DFT results

Formula	Space group	Case	experiment	Theory	Remark	Result
Cu₂NF	P4̄m2, No. 115	-	-	revPBE+D3	-	volume 11.7 Å³ per atom
intermetallic MgRuSn₄	I4/mcm, No. 140	(001) plane strained biaxially by -1.2%	-	PBE	doubtful	density of electronic states g(E) within roughly 0.4 eV on either side of the Fermi level 0.251 states/eV per atom
Ga6P5As	R3	-	-	PBE	-	conduction-band effective mass 0.17 m0
indium gallium sulfide InGaS₂	P3̄m1, No. 164	-	-	PET-OMAD-S+D3(BJ) (machine-learned potential)	-	polycrystalline shear modulus in the Voigt-Reuss-Hill approximation 20.35 GPa; aggregate Young's modulus Y (VRH) 52.03 GPa; elastic constant C11 92.22 GPa; elastic constant C12 32.61 GPa; elastic constant C13 16.81 GPa; elastic constant C33 53.23 GPa
BiSbTe3	-	sheet, +3% biaxial strain in its plane	-	PET-OMAD-S+D3(BJ) (machine-learned potential)	without LO-TO splitting	highest optical phonon frequency at Γ 168 cm-1
TlGaPAs	P3m1, No. 156	-2% uniaxial strain parallel to [0001]	-	MACE-MPA-0 (machine-learned potential)	-	volume 25.6 Å³ per atom
indium aluminum nitride InAlN₂	P3m1, No. 156	-3% uniaxial strain parallel to [0001]	-	PBEsol	without LO-TO splitting	highest optical phonon frequency at Γ 728 cm-1
fcc Ag	-	at 3 GPa	Ag (Fm-3m) at ambient pressure: volume 17.05 Å³/atom (293 K, diffraction)	LDA	-	volume 15.7 Å³ per atom
InGa₄P₄Sb	R3m, No. 160	-0.5% uniaxial strain parallel to [0001]	-	LDA	-	volume 22.4 Å³ per atom
lanthanum yttrium copper oxide LaYCu₂O₄	C2/m, No. 12	-	-	SevenNet-0 (machine-learned potential)	-	volume 17.0 Å³ per atom
galena (PbS)	Fm-3m	-	shear modulus 31.9 GPa (galena, single crystal, 298 K), Young's modulus 70.2 GPa (300 K, ultrasonic pulse-echo), C11 127 GPa (galena, single crystal, 298 K), C12 29.8 GPa (cubic), C44 24.8 GPa (cubic), Poisson's ratio 0.27 (polycrystal, PECS sintered)	PBE	-	polycrystalline shear modulus in the Voigt-Reuss-Hill approximation 30.39 GPa; aggregate Young's modulus Y (VRH) 76.57 GPa; elastic constant C11 126.1 GPa; elastic constant C12 16.69 GPa; elastic constant C44 20.06 GPa; ν_VRH 0.260
intermetallic PtIn₂	Fm3̄m, No. 225	+2% (001) biaxial strain, out-of-plane dimension fixed	-	PET-OMat-S (machine-learned potential)	-	strain-induced change in total energy 9.463 meV atom⁻¹; mean biaxial stress (tension positive) 3.204 GPa
Hg₃Zn₃SeTe₅	P3m1, No. 156	-	-	PET-OMat-S (machine-learned potential)	-	volume 32.1 Å³ per atom
titanium ruthenium oxide TiRu₃O₈	C2/m, No. 12	-2% uniaxial strain parallel to [001]	-	GFN1-xTB (tight binding)	-	volume 10.1 Å³ per atom
Sn₂STe	Pm, No. 6	-	-	PBEsol	-	volume 29.0 Å³ per atom
aluminum indium arsenide Al₃InAs₄	P4̄3m, No. 215	[110] axis strained by +1%, remaining dimensions unchanged	-	MACE-MPA-0+D3(BJ) (machine-learned potential)	-	strain-induced change in total energy 0.972 meV atom⁻¹; σ (uniaxial, tension positive) 1.280 GPa